GFN1-xTB (tight binding) gives AlGa5P6 in Cm (+2% biaxial strain in the (100) plane) an E_strained − E_unstrained of 8.015 meV per atom and an average in-plane normal stress (+ tensile, − compressive) of 2.795 GPa.
PBEsol+D3 predicts that GaAlSb2 in P3m1 has a mean atomic volume of 28.9 Å3/atom.
PBE+D3(BJ) gives LiNO3 in R3m an electron effective mass of 2.64 m₀.
HSE06@PBE predicts that β-Si3N4 in P63/m (+1.5% biaxial strain in the (0001) plane, other dimensions held) has a theoretical direct band gap of 5.956 eV. When unstrained Si3N4 (c (cubic), Fd-3m) is measured, the band gap is 4.8 eV.
LDA predicts that a 2D sheet of NiSnO2Cl2 (+1.5% uniaxial strain along a shortest lattice vector, other dimensions held) has an average nearest-neighbor distance of 2.153 Å, a thickness excluding van der Waals radii of 5.107 Å, a minimum distance from O to its nearest neighbors of 2.010 Å and a first-shell O bond distance (max.) of 2.214 Å.
PBE gives delafossite CuInO2 a mean atomic volume of 14.5 Å3/atom. In the lab, it shows a volume of 13.60 Å³/atom (diffraction).
PBEsol gives KF in Fm-3m (+2% uniaxial strain along [001]) a min. optical phonon freq. at Γ (imag. as negative) of 150.8 cm⁻¹, a mean electronic dielectric constant ε∞ of 2.010, an orientationally averaged refractive index in the long-wavelength limit of 1.418 and a ne − no of -0.004. Measurements on unstrained KF (Fm-3m) find an electronic permittivity of 1.9 (square of refractive index). Measurements on unstrained KF (cubic, Fm-3m) find a refractive index of 1.352.
AM05 predicts that Cd3SeTe2 in P3m1 has a formation energy per atom of -0.46 eV/atom.
HSE06 gives RuO2 in I41/amd a theoretical E_gap of 0.00 eV. As measured, RuO2 (P42/mnm) has a band gap of 0 eV (a metal, no gap).
LAK gives RbTl2Bi in Fm-3m (on the lattice of KTl2Bi) a theoretical E_gap of 0.00 eV.
MACE-MPA-0 (machine-learned potential) predicts that Ba2TiNbO6 in P4/mmm has a min. optical phonon freq. at Γ (imag. as negative) of -99.42 cm⁻¹.
PBE+U gives SrLaNiO4 in Cmcm a mean atomic volume of 13.3 Å3/atom.